Computed values

[r2SCAN meta-GGA] orthorhombic TaTiO4 in Pmmm: formation energy from the elements = -3.11 eV atom⁻¹
[RPBE] orthorhombic MnRu2NiAl4 in Cmmm (remark: doubtful: it includes the strain energy of another functional's geometry): formation energy from the elements = -0.57 eV atom⁻¹
[TPSS] rhombohedral Li2TaSbO6 in R3 (remark: doubtful: it includes the strain energy of another functional's geometry): formation energy from the elements = -2.23 eV atom⁻¹
[DFT (PBE)] cubic Co2AgAl in Fm-3m: formation energy from the elements = 0.10 eV atom⁻¹
[DFT-LDA] tetragonal BaSrIrO4 in I4mm (remark: doubtful: it includes the strain energy of another functional's geometry): formation energy from the elements = -2.36 eV atom⁻¹
[PET-OMAD-S (machine-learned potential)] rhombohedral Nb2CSi in R-3m: formation energy from the elements = -0.52 eV atom⁻¹
[DFT (PBEsol)] monoclinic VNbO4 in Pc: formation energy from the elements = -2.61 eV atom⁻¹
[r²SCAN+rVV10] rhombohedral RuNiGe4 in R-3m (remark: doubtful: it includes the strain energy of another functional's geometry): formation energy from the elements = -0.08 eV atom⁻¹
[r2SCAN meta-GGA] orthorhombic HfTiCu2Ge2 in Cmcm (remark: doubtful: it includes the strain energy of another functional's geometry): formation energy from the elements = -0.49 eV atom⁻¹
[PET-OMat-S (machine-learned potential)] monoclinic Ti2P2As3Cl3 in Cm (remark: doubtful: it includes the strain energy of another functional's geometry): formation energy from the elements = -0.62 eV atom⁻¹
[r2SCAN meta-GGA] orthorhombic V2MoRu3Si3 in Amm2: formation energy from the elements = -0.45 eV atom⁻¹
[WC] orthorhombic ordered AlSe0.5S0.5 in Pmn21 (remark: doubtful: it includes the strain energy of another functional's geometry): formation energy from the elements = -0.74 eV atom⁻¹
[DFT-LDA] rhombohedral ordered Sn2.5Ge0.5C2 in R3m: formation energy from the elements = 0.79 eV atom⁻¹
[DFT (PBEsol)] tetragonal TiHfCN in P4/mmm: formation energy from the elements = -1.49 eV atom⁻¹
[revPBE] rhombohedral TiBiFe2O6 in R3 (remark: doubtful: it includes the strain energy of another functional's geometry): formation energy from the elements = -1.48 eV atom⁻¹
[PET-OMAD-S (machine-learned potential)] gamma-silicon nitride in Fd-3m: formation energy from the elements = -1.18 eV atom⁻¹ [measured: formation enthalpy = -776 kJ/mol (powder, oxide melt drop solution calorimetry)]
[SevenNet-0 (machine-learned potential)] ZrHf3O8 in Pmm2: formation energy from the elements = -3.39 eV atom⁻¹
[r2SCAN meta-GGA] rhombohedral W2CAl in R-3m: formation energy from the elements = 0.04 eV atom⁻¹
[DFT (PBE)] tetragonal Cs4SnPbCl12 in P4/mmm: formation energy from the elements = -1.49 eV atom⁻¹
[r²SCAN+D4] monoclinic ordered InP0.2As0.8 in Cm (remark: doubtful: it includes the strain energy of another functional's geometry): formation energy from the elements = -0.37 eV atom⁻¹
[AM05] monoclinic WMoGeSi3 in Cm (remark: doubtful: it includes the strain energy of another functional's geometry): formation energy from the elements = -0.46 eV atom⁻¹
[DFT (PBEsol)] hexagonal Li3Ag in P63/mmc: formation energy from the elements = -0.12 eV atom⁻¹
[r2SCAN meta-GGA] orthorhombic VWO5 in Amm2 (remark: doubtful: it includes the strain energy of another functional's geometry): formation energy from the elements = -2.34 eV atom⁻¹
[DFT (PBEsol)] orthorhombic CdHgZnSe3 in C2221: formation energy from the elements = -0.46 eV atom⁻¹